[DFT-r2SCAN] W2CuSn in Pm: volume per atom = 18 A^3/atom
[DFT-r2SCAN] Mn6CoIr2 in C2/m: incompressibility = 145 GPa
[DFT-r2SCAN] RuSb2Te4 in C2/m, no spin: calculated density = 6.22 g/cm³, cohesive energy per atom = 3.02 eV per atom
[DFT-r2SCAN] Sc6RuTe2 (scandium ruthenium telluride) in P-62m: volume per atom = 22 A^3/atom
[DFT-r2SCAN] Mn-Fe-Co compound Mn2FeCo in P4/mmm: magnetic moment per atom = 0.7 μB per atom
[r2SCAN+U] Y2Cu2O5 (yttrium copper oxide) in Pna21 (remark: the magnetic order is undecided): magnetic moment per atom = 0.0 μB per atom
[r2SCAN+rVV10] GeS3Sc in R-3: calculated density = 3.27 g/cm³, signed distance to the hull of all other phases (positive above) = 48 meV/atom, cohesive energy per atom = 4.72 eV per atom
[DFT-r2SCAN] ZnO (zinc monoxide): volume per atom = 12 A^3/atom; vs experiment: volume = 11.80 Å³/atom (diffraction)